DFT results

Experimentally, ZnNaKO2 (P21/c) has a volume of 15.13 Å³/atom (diffraction).
Task: estimate the PET-OMat-S (machine-learned potential) result for ZnNaKO₂ in C2/c, #15.
Answer: volume 15.7 A^3/atom